| Compound | Symmetry | Case | observed | Theory | Remark | Result |
|---|---|---|---|---|---|---|
| CuCrO2 | Cmcm | Pb substituting for Cu, 1 in 8 | - | DD-PBE0 | doubtful | total spin moment per cell 0.000 μB; maximum local spin moment 2.743 μB |
| Sc₃Ir₂Ni | P3̄m1 | Ru-on-Ir substitution (site 2 of 3), 1 of 12 replaced | - | GGA-PBEsol | - | N(E) within ~0.4 eV of E_F 0.469 states/eV per atom |
| CuPtSb (001) surface | Cmce | 9.7 Å thick film | - | PET-OMAD-S (machine-learned potential) | - | surface energy per unit area 1.39 J/m2 |
| In₆NPAs₄ | Pm | Si-on-As substitution (site 2 of 4), 1 of 8 replaced | - | optB88-vdW | - | calculated energy gap between occupied and unoccupied states 0.000 eV |
| Mg₂ZnN₂ (100) surface | I4/mmm | 7.8 Å thick film | - | DFT-LDA | doubtful: it includes the strain energy of another functional's geometry | surface energy per unit area 1.85 J/m2 |
| Cd₄HgZn₃Se₈ | P3m1 | - | - | HSE | - | calculated widest band gap in the vicinity of the Fermi level 1.115 eV; calculated energy gap between occupied and unoccupied states 1.115 eV |
| Hf₆SnC (112̄0) surface | R3̄ | 12.7 Å thick film | - | MS0 | - | N(E) within ~0.2 eV of E_F 0.854 states/eV per atom |
| KTlTe2 | I4/mcm | As substituting for Te, 1 in 16 | - | GGA-PBEsol | - | total spin moment per cell 1 μB; maximum local spin moment 0.385 μB |
| Co₄PdNi | Amm2 | - | - | r²SCAN | - | magnetic moment 1.41 μB per atom |
| ZrRhNiIn | F4̄3m | - | - | DFT-LDA | - | N(E) within ~0.4 eV of E_F 0.793 states/eV per atom |
| In2PAs | P4/mmm | (110) surface, 5.6 Å film | - | GGA-PBEsol | - | workfunction 4.97 eV |
| A15 trivanadium silicide | - | Ru-on-vanadium substitution, 1 of 24 replaced | - | r²SCAN+rVV10 | - | substitutional energy -1.09 eV |
| Al₂B₃As₃Sb₂ | Imm2 | - | - | PET-MAD-S 1.6 (machine-learned potential) | - | Voigt–Reuss–Hill shear modulus 56.06 GPa; aggregate Young's modulus Y (VRH) 138.2 GPa; Poisson's ratio (Voigt–Reuss–Hill average) 0.232; empirically predicted hardness H_V 8.465 GPa; isotropic aggregate V_P 5.757 km s⁻¹; transverse acoustic velocity v_T in polycrystalline form 3.400 km s⁻¹ |
| MoVS₃Se | Pmm2 | neutral Cu in an interstitial position, simulation box of 24 atoms | - | r²SCAN+D3(BJ) | - | maximum host-atom displacement 0.173 angstrom |
| 2H epsilon-gallium selenide | - | Bi-on-Ga substitution (site 1 of 2), x_Bi = 6.25% | undoped GaSe (layered bulk, P-6m2): band gap = 2.1 eV (photoluminescence) | RS-DDH | - | calculated widest band gap in the vicinity of the Fermi level 1.378 eV; calculated energy gap between occupied and unoccupied states 1.378 eV |
| Mg₃RhPt₂In₃ (101̄0) surface | P6̄2m | 13.3 Å thick film | - | HSE | doubtful: it includes the strain energy of another functional's geometry | surface energy per unit area 1.13 J/m2 |
| Zr₂In₉ | P3̄m1 | Nb-on-Zr substitution, 1 of 6 replaced | - | GGA-PBEsol | - | substitutional energy 1.45 eV |
| Y₅RuCu₄ | - | (110) slab, approx. thickness 7 Å, Pd instead of the outermost Cu | - | HSE | - | workfunction 3.37 eV |
| BaSrTa₂O₇ | Immm | F-on-O substitution (site 4 of 5), 1 of 28 replaced | - | GGA-PBEsol | doubtful: the cell isn't fully relaxed | substitutional energy 0.45 eV |
| fergusonite lutetium niobate | C2/c | - | - | r²SCAN | - | harmonic mean of the directional hole effective masses 1.814 m_0 |
| CdMgZnO₃ | Cmc2₁ | - | - | HSE | - | calculated band gap 2.30 eV |
| ZrTaC₂ | R3̄m | Hf-on-Zr substitution, 1 of 8 replaced | - | DFT-LDA | doubtful: it includes the strain energy of another functional's geometry | substitutional energy -0.22 eV |
| Hf₃TiS₃Se₅ | Pm | nanosheet, 2 layers thick | - | TM | - | EA 5.33 eV |
| CoAl2 | P4/mmm | Pb substituting for Al, 1 in 16 | - | r²SCAN+SOC | doubtful: it includes the strain energy of another functional's geometry | substitutional energy 2.17 eV |
| Ir5RhAl6 | Cmmm | neutral N interstitial, 36-atom cell | - | r²SCAN | - | maximum host-atom displacement 0.241 angstrom |
| Sr₂SnI₆ | R3̄m | neutral Sn self-interstitial, simulation box of 36 atoms | - | r²SCAN+D3(BJ) | - | maximum host-atom displacement 0.265 angstrom |
| EuPdGe₃ (100) surface | I4mm | 4.4 Å thick film | - | r²SCAN | - | surface energy per unit area 0.83 J/m2 |
| Pt3Cu2Al3 | P4mm | - | - | r²SCAN | - | N(E) within ~0.4 eV of E_F 0.342 states/eV per atom |
| CaGe₂O₅ | Pbam | In-on-Ge substitution (6-fold site), 1 of 8 replaced | - | r²SCAN+D3(BJ) | - | calculated widest band gap in the vicinity of the Fermi level 3.192 eV; calculated energy gap between occupied and unoccupied states 0.000 eV |
| CaAg₂Ga₂ | P4/nmm | - | - | r²SCAN+SOC | - | N(E) within ~0.4 eV of E_F 0.417 states/eV per atom |
| Pt₂NiZn | I4/mmm | - | - | HSE | - | calculated band gap 0.00 eV |
| Pd16AgAu | C2/m | - | - | GGA-PBEsol | - | N(E) within ~0.4 eV of E_F 1.635 states/eV per atom; ΔE_mix vs. I4/mmm Pd₈Au and I4/mmm Pd₈Ag -0.208 meV atom⁻¹ |